Computed values

HSE06 run on Al3Zn5P4 [Cm] finished: calculated VBM–CBM gap = 0.00 eV
HSE06 run on BaSrBi2O2Se3 [Cm] finished: calculated VBM–CBM gap = 1.87 eV
SG4 run on alpha-WP2 finished: calculated VBM–CBM gap = 0.00 eV; vs measured: WP2 (Cmc21): band gap = 0 eV (a metal, no gap)
HSE06 run on SrPb2O2I2 [C2/m] finished: calculated VBM–CBM gap = 3.29 eV
HSE06 run on Ba2SSe [R3m], on the lattice of Sr2SSe finished: calculated VBM–CBM gap = 2.73 eV
HSEsol run on Fr2MnI2Cl4 [I4/mmm], +0.5% biaxial strain in the (001) plane finished: calculated VBM–CBM gap = 0.83 eV
TM run on NaRa2O6Cl [Fm-3m] finished: calculated VBM–CBM gap = 0.78 eV
LDA run on Y2Rh3Si [R-3m] finished: calculated VBM–CBM gap = 0.00 eV